{"formula": "orthorhombic Ag₂SiTe₃", "sg": "Cmc2₁, no. 36", "xc": "DFT-r2SCAN", "unit-cell edge length a [Å]": 13.19, "length of lattice vector b [Å]": 7.689, "c-axis length [Å]": 7.217, "calculated density [g/cm3]": 5.687, "nearest-neighbor distance averaged over all atoms [Å]": 2.596}
{"formula": "K2NaBi", "sg": "P63/mmc", "case": "-2% biaxial strain in the (0001) plane", "xc": "DFT-HSE06", "unit-cell edge length a [Å]": 5.612, "c-axis length [Å]": 11.34, "calculated density [g/cm3]": 3.331, "nearest-neighbor distance averaged over all atoms [Å]": 3.476, "shortest K–neighbor distance in the first coordination shell [Å]": 3.711, "first-shell K bond distance (max.) [Å]": 3.813}
{"formula": "trigonal CsNaPH", "sg": "P3m1, no. 156", "case": "pressure: 2 GPa", "xc": "DFT-r2SCAN", "unit-cell edge length a [Å]": 4.995, "c-axis length [Å]": 4.600, "calculated density [g/cm3]": 3.138, "nearest-neighbor distance averaged over all atoms [Å]": 2.192, "shortest H–neighbor distance in the first coordination shell [Å]": 1.436, "first-shell H bond distance (max.) [Å]": 1.436}
{"formula": "OF2", "sg": "I41/amd", "case": "at 1 GPa", "xc": "HSE06+D3", "unit-cell edge length a [Å]": 7.011, "c-axis length [Å]": 7.401, "calculated density [g/cm3]": 1.971, "nearest-neighbor distance averaged over all atoms [Å]": 1.391, "shortest F–neighbor distance in the first coordination shell [Å]": 1.391, "first-shell F bond distance (max.) [Å]": 1.391}
{"formula": "tetragonal Cs₂TiBr₄Cl₂", "sg": "I4/mmm, no. 139", "xc": "DFT-r2SCAN", "unit-cell edge length a [Å]": 7.540, "c-axis length [Å]": 10.73, "calculated density [g/cm3]": 3.834, "nearest-neighbor distance averaged over all atoms [Å]": 2.747, "average Cl nearest-neighbor distance [Å]": 2.344}
{"formula": "CrCu5", "sg": "Cmmm", "xc": "DFT-r2SCAN", "remark": "not the ground state", "unit-cell edge length a [Å]": 3.679, "length of lattice vector b [Å]": 10.83, "c-axis length [Å]": 3.647, "calculated density [g/cm3]": 8.448, "nearest-neighbor distance averaged over all atoms [Å]": 2.541}
{"formula": "tetragonal Ga₄PAs₂Sb", "sg": "P-4m2, no. 115", "xc": "DFT-r2SCAN", "unit-cell edge length a [Å]": 4.055, "c-axis length [Å]": 11.44, "calculated density [g/cm3]": 5.134, "nearest-neighbor distance averaged over all atoms [Å]": 2.460}
{"formula": "hexagonal BaSi₂", "sg": "P6/mmm, no. 191", "xc": "DFT-r2SCAN", "unit-cell edge length a [Å]": 4.118, "c-axis length [Å]": 5.116, "calculated density [g/cm3]": 4.277, "nearest-neighbor distance averaged over all atoms [Å]": 2.749, "shortest Si–neighbor distance in the first coordination shell [Å]": 2.378, "first-shell Si bond distance (max.) [Å]": 2.378, "measured": "a = 4.39, c = 4.83 Å (diffraction); BaSi2 (orthorhombic BaSi2 type, Pnma): density 3.68 g/cm³"}
{"formula": "Ba2SnPbO6", "sg": "C2/m", "case": "+1% uniaxial strain along [100]", "xc": "DFT-HSE06", "unit-cell edge length a [Å]": 10.37, "length of lattice vector b [Å]": 5.912, "c-axis length [Å]": 5.964, "calculated density [g/cm3]": 7.802, "nearest-neighbor distance averaged over all atoms [Å]": 2.208, "shortest Ba–neighbor distance in the first coordination shell [Å]": 2.734}
{"formula": "tetragonal CaMg₃Au₄", "sg": "P4/mmm, no. 123", "xc": "DFT-r2SCAN", "unit-cell edge length a [Å]": 4.728, "c-axis length [Å]": 6.835, "calculated density [g/cm3]": 9.792, "nearest-neighbor distance averaged over all atoms [Å]": 2.874}
{"formula": "orthorhombic-II HfO₂", "case": "+1.2% isotropic strain within the (001) plane", "xc": "DFT-r2SCAN", "unit-cell edge length a [Å]": 5.607, "length of lattice vector b [Å]": 3.356, "c-axis length [Å]": 6.404, "calculated density [g/cm3]": 11.60, "nearest-neighbor distance averaged over all atoms [Å]": 2.130, "shortest Hf–neighbor distance in the first coordination shell [Å]": 2.129, "measured": "unstrained HfO2 (phase not stated): density 10.2 g/cm³"}
{"formula": "monoclinic PbBiO₂F", "sg": "P2₁/m, no. 11", "case": "-1.5% axial strain in the [001] direction", "xc": "DFT-r2SCAN", "unit-cell edge length a [Å]": 6.597, "length of lattice vector b [Å]": 3.868, "c-axis length [Å]": 7.689, "calculated density [g/cm3]": 8.508, "nearest-neighbor distance averaged over all atoms [Å]": 2.356, "shortest O–neighbor distance in the first coordination shell [Å]": 2.273}